crystal, symmetry, case, theory, remark, result, experimental value
ScAlB2N4, P3m1, -, PET-OMat-S (machine-learned potential), -, ΔHf -0.86 eV/atom, -
Ni₂Pd, "Immm, No. 71", non-spin-polarized, DFT (PBEsol), doubtful: it includes the strain energy of another functional's geometry, energy with respect to the ferromagnetically initialized state 65.75 meV per Ni atom, -
ordered Au₂S₀.₅Se₀.₅, "Amm2, No. 38", -, DFT (PBE), doubtful, ⟨dNN⟩ 2.417 Å; a 7.327 Å; unit-cell parameter c 9.133 Å, -
TaScB₂, "Pmn2₁, No. 31", "(010) biaxial strain, ε = +0.75%", DFT (PBEsol), -, distance from Ta to its farthest first-shell neighbor 2.642 Å; perpendicular strain ε⊥ along the (010) normal -0.394 %, -
HfSnO₄, "Cmmm, No. 65", -, DFT (PBE), doubtful: it includes the strain energy of another functional's geometry, ΔHf -2.55 eV/atom, -
Li₃OCl, "Pm3̄m, No. 221", "(111) biaxial strain, ε = +2.25%", DFT (PBEsol), without LO-TO splitting, maximum zone-center phonon frequency (no LO-TO splitting) 531 cm-1, -
HfSn₃F₁₀, "Pmmm, No. 47", at a pressure of 6 GPa, PET-OMAD-S (machine-learned potential), -, mean atomic volume 12.5 Å^3/atom, -
Al₄ZnMgO₈, "F4̄3m, No. 216", "(111) biaxial strain, ε = +0.75%", HSE06@PBE, -, theoretical direct band gap 6.218 eV, -
Al3NPAs, P3m1, +2.4% uniaxial strain along [0001], DFT (LDA), -, mean atomic volume 17.4 Å^3/atom, -
CdI₂, -, "free-standing 2D crystal, in-plane strain: -0.8%, biaxial", DFT (PBEsol), -, ionization potential 6.22 eV, -
Cd₄TeSSe₂, "P3m1, No. 156", "(0001) biaxial strain, ε = +3%", Stillinger-Weber (force field), -, mean atomic volume 29.6 Å^3/atom, -
Ga4Al4As7Sb, Pm, "-3% uniaxial strain along [001], other dimensions held", DFT (PBEsol), -, "direction-averaged hole mass mh (harmonic mean) 0.158 m0; elastic strain energy 9.387 meV/atom; uniaxial stress (+ tensile, − compressive) -4.233 GPa", -
Sn2OF2, C2/m, -0.75% uniaxial strain along [001], HSE06@PBE, -, theoretical direct band gap 3.379 eV, -
PbHgSSe, "Pmm2, No. 25", -, DFT (r2SCAN), -, theoretical direct band gap 1.192 eV, -
Zr₂NCl, "P6̄m2, No. 187", -, PET-OMat-S (machine-learned potential), -, bulk modulus K 114 GPa, -
SnSiO4, R-3m, -, rigid-ion Morse (force field), -, isotropic shear modulus μ (Hill approximation) 22.56 GPa; Young's modulus (Voigt–Reuss–Hill average) 62.83 GPa; single-crystal elastic constant C11 139.2 GPa; single-crystal elastic constant C12 83.07 GPa; single-crystal elastic constant C13 70.44 GPa; single-crystal elastic constant C33 151.9 GPa, -
Pt₂Ti₂GeSi, "P4̄m2, No. 115", -, DFT (r2SCAN), -, mean atomic volume 17.2 Å^3/atom, -
SrGeO₃, "R32, No. 155", at a pressure of 20 GPa, MACE-MPA-0 (machine-learned potential), -, lowest ω_opt(Γ) (< 0 if imaginary) -67.59 cm-1, -
Nb2CN, P4/nmm, -2.4% uniaxial strain along [001], DFT (r2SCAN), -, "N(E) within ~0.2 eV of EF 0.406 states/eV per atom; uniaxial stress (+ tensile, − compressive) -16.48 GPa", -
Al₂Ti, "P3̄m1, No. 164", -, DFT (PBEsol), -, mean atomic volume 16.3 Å^3/atom, Al2Ti (Cmmm): volume 16.09 Å³/atom (diffraction)
ordered In₀.₇₅Al₀.₂₅P, "Amm2, No. 38", "ε_[010] = +2%, uniaxial", HSE06@PBE, -, theoretical direct band gap 1.532 eV, "In0.75Al0.25P (alloy, P63mc): band gap 2.05 eV (nanostructure, 300 K, cathodoluminescence)"
GaInB₂N₄, "Pm, No. 6", -, DFT (r2SCAN), -, mean atomic volume 10.5 Å^3/atom, -
InCuF₄, "Cmmm, No. 65", under +1.8% shear between [010] and [100], DFT (PBE), doubtful, N(E) within ~0.2 eV of EF 0.251 states/eV per atom; spin polarization P close to the Fermi level -73.39 %, -
cubic ZrMnF₆, "Fm3̄m, No. 225", -, DFT (PBE), -, maximum site-projected spin moment 4.474 Bohr magnetons, -
α-GeTe, -, -, DFT (r2SCAN), without LO-TO splitting, maximum zone-center phonon frequency (no LO-TO splitting) 158 cm-1, highest zone-centre phonon 123 cm⁻¹ (Raman)
AlPbGeH, "P3m1, No. 156", -, PET-MAD-S 1.6 (machine-learned potential), doubtful: it relaxed to a cell whose proportions differ from the given one's by over 8%; without LO-TO splitting, maximum zone-center phonon frequency (no LO-TO splitting) 1453 cm-1, -
NiCoGeSi, "Pm, No. 6", under +2.25% shear between [001] and [010], PET-OMat-S (machine-learned potential), -, elastic strain energy 1.713 meV/atom; shear stress τ 1.923 GPa, -
AsNbO₄, "Pna2₁, No. 33", "ε_[001] = +2.4%, uniaxial", GLLB-SC, -, effective mass of electrons 2.29 m0, -
ordered Ta₀.₅Nb₀.₅C, "Cm, No. 8", "ε_[001] = -0.5%, uniaxial", DFT (PBEsol), -, mean atomic volume 11.0 Å^3/atom, -
Zr₃NbO₈, "R3̄m, No. 166", at a pressure of 7.5 GPa, DFT (PBEsol), doubtful, N(E) within ~0.4 eV of EF 0.315 states/eV per atom, -
ordered Hf₀.₅Zr₀.₅Si, "P2₁/m, No. 11", "(001) biaxial strain, ε = -0.5%", CHGNet 0.3.0 (machine-learned potential), -, "elastic strain energy 0.319 meV/atom; average in-plane normal stress (+ tensile, − compressive) -0.588 GPa", -
Ta₂Si₂CGe₃, "Cmm2, No. 35", at a pressure of 8 GPa, DFT (LDA), -, a 8.670 Å; unit cell dimension b 15.65 Å; unit-cell parameter c 3.421 Å; theoretical density 9.271 g/cm3; ⟨dNN⟩ 2.280 Å; minimum first-shell coordination distance d_min of Ge 2.450 Å, -